DFT results

Mg4HfZrO8 in #12 by r2SCAN => mean electron effective mass 1.20 electron masses
FePtCoNi in Pmmm by PBE (remark: doubtful) => density of states within about 0.2 eV of the Fermi level 0.708 states/eV per atom
CuFeP in #189, at 2 GPa by PBE => net magnetic moment 0.62 μB per atom
W4SeS7 in #8 by GFN1-xTB (tight binding) => hole mass (harmonic mean over directions) 0.676 m_e
cubic TiS2 in Fd-3m, +0.75% biaxial strain in the (001) plane by PBEsol => volume 18.7 Å³ per atom [experiment: unstrained TiS2 (C2/m): volume = 39.12 Å³/atom (diffraction)]
Y2CoAl8 in #123 by rSCAN => volume 17.8 Å³ per atom
In6Ga2Se5S3 in #156, +3% uniaxial strain along [1-100], other dimensions held by PBE+D3(BJ) => calculated band gap 0.25 eV
Bi4SSeTe4 in #12, at 6 GPa by HSE06 => calculated band gap 0.16 eV